Calculated properties

Task: estimate the HSE06 hybrid DFT result for Mg$_{2}$O$_{6}$SbSc (#146).
Answer: computed min. direct gap 5.90 eV, computed fundamental gap including spin–orbit effects 5.82 eV, mass per unit volume 4.73 g/cc and energy relative to the most stable decomposition products -5 meV per atom

Q: What does HSE06 hybrid DFT give for HfS2 (Fd-3m)?
A: The computed min. direct gap is 1.43 eV.

Q: What does r²SCANh give for AgAsMoO$_{6}$ (#29)?
A: The computed min. direct gap is 2.63 eV and the mass per unit volume is 4.94 g/cc.

Task: estimate the HSE06 hybrid DFT result for InS$_{4}$TaTl$_{2}$ (#121).
Answer: computed min. direct gap 2.63 eV

Q: What does HSE06 hybrid DFT give for Br$_{5}$Ca$_{2}$GaSe (#156)?
A: The computed min. direct gap is 2.25 eV.

Q: What does HSE06 hybrid DFT give for BaCuSe$_{3}$Y (#63)?
A: The computed min. direct gap is 2.08 eV.

Task: estimate the HSE06 hybrid DFT result for CaHgO2 (R-3m).
Answer: computed min. direct gap 4.31 eV, mass per unit volume 6.48 g/cc and energy relative to the most stable decomposition products -129 meV per atom

Q: What does HSE06 hybrid DFT give for CuP4S3I (P-1)?
A: The computed min. direct gap is 2.89 eV.

Task: estimate the r²SCAN+rVV10 result for Cs$_{2}$HfP$_{2}$ (#72).
Answer: computed min. direct gap 1.08 eV

Q: What does HSE06 hybrid DFT give for Pb2AuI7 (P-1)?
A: The computed min. direct gap is 1.51 eV.

Task: estimate the HSE06 hybrid DFT result for zinc cyanamide (#119).
Answer: computed min. direct gap 4.92 eV and mass per unit volume 3.29 g/cc

Task: estimate the r2SCAN meta-GGA result for AgAs$_{2}$HSr$_{2}$ (#156).
Answer: computed min. direct gap 0.27 eV

Q: What does HSE06 hybrid DFT give for KZnH₃ (R3m)?
A: The computed min. direct gap is 4.67 eV.

Q: What does HSE06 hybrid DFT give for Ga$_{3}$Si$_{6}$Tc$_{5}$Zn (#8)?
A: The computed min. direct gap is 1.14 eV.

Task: estimate the HSE06 hybrid DFT result for CaZrGeO5 (P-1).
Answer: computed min. direct gap 5.68 eV

Task: estimate the DFT (PBEsol) result for AcCa$_{2}$F$_{6}$H (#44).
Answer: computed min. direct gap 4.69 eV

Q: What does HSE06 hybrid DFT give for Ba3Ta6Si4O26 (P-62m)?
A: The computed min. direct gap is 4.65 eV and the computed fundamental gap including spin–orbit effects is 4.63 eV.

Q: What does HSE06 hybrid DFT give for K$_{2}$Pd$_{3}$Te$_{4}$ (#166)?
A: The computed min. direct gap is 0.99 eV.

Task: estimate the HSE06 hybrid DFT result for BiLi$_{2}$O$_{6}$Sb (#146).
Answer: computed min. direct gap 3.45 eV

Task: estimate the HSE06 hybrid DFT result for ClCuO$_{2}$Sr$_{2}$ (#166).
Answer: computed min. direct gap 4.28 eV

In experiments on MgSiN2 (Pna21), the smallest direct gap is 6.35 eV (film, optical transmittance).
Task: estimate the HSE06 hybrid DFT result for chalcopyrite MgSiN2 (I-42d).
Answer: computed min. direct gap 4.96 eV

Task: estimate the r²SCAN+rVV10 result for Cs$_{2}$SSe (#44).
Answer: computed min. direct gap 1.97 eV

Q: What does r²SCAN+U give for Br$_{4}$LiMn (#82)?
A: The computed min. direct gap is 0.97 eV.

Q: What does HSE06 hybrid DFT give for CsGaH$_{4}$ (#44)?
A: The computed min. direct gap is 6.02 eV.